Calculated properties

compound, space group, case, method, remark, result, observed
orthorhombic V5Si, Cmmm, +2% equibiaxial strain in (001), DFT-r2SCAN, -, maximum distance from Si to its first-shell neighbors 3.060 Å; out-of-plane strain ε⊥ for the (001) orientation -2.087 %, -
Ni3GeS4, Amm2, -, DFT-r2SCAN, -, density 4.711 g cm⁻³; mean distance to the closest neighbouring atom 2.183 Å, -
tetragonal Sr4Sn3O10, I4/mmm, +2.4% equibiaxial strain in (100), r²SCAN+rVV10, -, direction-averaged hole mass mh (harmonic mean) 1.336 mₑ, -
orthorhombic Ga2Se3 (gallium(III) selenide), Pnma, lattice fixed to that of Sb2Se3, DFT-HSE06, -, computed direct band gap 1.623 eV; median of the optical transition energies 5.284 eV, "unstrained Ga2Se3 (α, sphalerite, F-43m): smallest direct gap = 2.1 eV"
orthorhombic CdHg4SeTe4, Imm2, -, DFT-r2SCAN, -, maximum distance from Cd to its first-shell neighbors 2.850 Å, -
orthorhombic Ru6Ga5P, Immm, -, DFT-PBEsol, -, DOS within ~0.4 eV of EF 0.661 states/eV per atom; Hill shear modulus 88.98 GPa; polycrystalline Young's modulus (Hill) 236.7 GPa; Voigt-Reuss-Hill Poisson ratio ν_VRH 0.330; isotropic aggregate VP 5.809 km s⁻¹; transverse elastic wave velocity in the polycrystal 2.927 km s⁻¹, -
hexagonal Sc5Ge3, P63/mcm, "ε_[1-100] = +1.6%, uniaxial", HISS, -, computed band-gap energy 0.00 eV, -
tetragonal CuTa2O6 (copper(II) tantalate), P42/mnm, -, WC, doubtful: it includes the strain energy of another functional's geometry, ΔHf -2.47 eV/atom, -
tetragonal Mn3CoPtNi, P4mm, -, DFT (LDA), doubtful: it includes the strain energy of another functional's geometry, ΔHf 0.11 eV/atom, -
pseudobrookite magnesium dititanate, -, -, DFT-HSE06, -, volume per atom 11.3 Å³/atom, volume = 11.37 Å³/atom (diffraction)
hexagonal WMo2Te6, P-6m2, -, DFT-r2SCAN, doubtful: it includes the strain energy of another functional's geometry, ΔHf -0.25 eV/atom, -
monoclinic Pd2CuSn4, C2/m, -, WC, -, DOS within ~0.2 eV of EF 0.337 states/eV per atom, -
hexagonal niobium diboride, -, -, rev-vdW-DF2, -, volume per atom 9.3 Å³/atom, -
BeHg4Se3S2, Imm2, -, DFT-PBEsol, -, volume per atom 24.8 Å³/atom, -
tetragonal Zr2Ta3NbN2, P4mm, -0.8% equibiaxial strain in (001), DFT-HSE06, -, DOS within ~0.2 eV of EF 0.451 states/eV per atom, -
tetragonal Ba2MgSe2F2, P-4m2, lattice fixed to that of Ba2CdSe2F2, DFT-PBEsol, -, bulk modulus 46 GPa, -
PdPtTi2, Pm, -, MACE-MPA-0 (machine-learned potential), doubtful, Hill shear modulus 39.84 GPa; polycrystalline Young's modulus (Hill) 110.7 GPa; Voigt-Reuss-Hill Poisson ratio ν_VRH 0.390; isotropic aggregate VP 4.568 km s⁻¹; transverse elastic wave velocity in the polycrystal 1.941 km s⁻¹; Debye temperature from elastic constants 261.5 K, -
orthorhombic La4Ag5Au, Amm2, -, PBEsol+D3(BJ), -, DOS within ~0.2 eV of EF 0.884 states/eV per atom, -
tetragonal Mn3Ir, I4/mmm, -, PET-OMat-S (machine-learned potential), -, volume per atom 12.6 Å³/atom, -
Ir3Ru4, Imm2, -, PBEsol+DMFT, -, maximum PM-phase persistent d-shell moment 0.133 μ_B; largest instantaneous d-shell moment m_inst 1.585 μ_B; effective mass enhancement 1.131, -
HfZr2S2Te3Se, P1, Cm order with 31% unlike pairs, HISS, doubtful: it includes the strain energy of another functional's geometry, energy relative to the Cm ordering with 44% unlike pairs -3.215 meV/atom, -
cubic VCd3, Pm-3m, lattice fixed to that of NbCd3, MACE-MPA-0 (machine-learned potential), -, isotropic aggregate VP 3.507 km s⁻¹; transverse elastic wave velocity in the polycrystal 1.757 km s⁻¹; Debye temperature from elastic constants 217.8 K, -
stannite-type copper zinc germanium selenide, -, +1.5% equibiaxial strain in (110), DFT-HSE06, -, computed direct band gap 0.770 eV; strain energy Es 3.708 meV/atom; mean biaxial stress (tension positive) 1.788 GPa, "unstrained Cu2ZnGeSe4 (I-4): band gap = 1.38 eV (powder, diffuse reflectance)"
hexagonal CdMoN2, P63mc, "ε_[0001] = -0.5%, uniaxial", DFT-PBEsol, -, volume per atom 11.7 Å³/atom, -